Computed values

EuZr6WO16 (europium zirconium tungsten oxide) (P1)
functional: PBE0
mean atomic volume: 12.0 Å^3/atom

ScAlO3 (scandium aluminum oxide) (R-3)
functional: DFT (LDA)
mean atomic volume: 9.7 Å^3/atom
experimental value: ScAlO3 (Pnma): volume 9.30 Å³/atom (293 K, diffraction)

stannite Cu2CdSiTe4 (I-42m)
functional: HSEsol
enthalpy of formation: -0.29 eV per atom

NbV3O10 (Pmn21)
functional: DFT-r2SCAN
D_calc: 3.42 g cm⁻³
energy above the lowest-energy combination of other phases: 35 meV/atom
atomization energy per atom: 6.05 eV per atom

LaSc2GaN4 (lanthanum scandium gallium nitride) (I-42m)
functional: DFT-r2SCAN
magnetic moment: 0.00 μ_B/atom

K2ScCuP2 (potassium scandium copper phosphide) (P-4m2)
functional: DFT-HSE06
theoretical bandgap: 2.10 eV

Li2CaMgAl2N4 (Pc)
functional: DFT-r2SCAN
magnetic moment: 0.00 μ_B/atom

AgAuSc2O4 (silver gold scandium oxide) (P2/m)
functional: r²SCAN+rVV10
enthalpy of formation: -2.51 eV per atom

alpha-MnAs, elements: metals
functional: DFT-r2SCAN
remark: another defect is cheaper
minimum swap energy ΔE_swap over pairs of unlike atoms: 4.13 eV

ε-Cu3Sn (Cmcm), (010) surface
functional: RPBE
ΔE_ads of undissociated O2 at the RPBE level: -0.34 eV

Ba3SiTe3Se2 (P4212)
functional: SCAN
mean atomic volume: 35.0 Å^3/atom

BeSnP2 (beryllium tin phosphide) (P-4m2)
functional: an optimally tuned hybrid (PBE-based)
tuned amount of Fock exchange in the short range: 21.7 %
spread of the Wannier function used for tuning: 2.98 Å²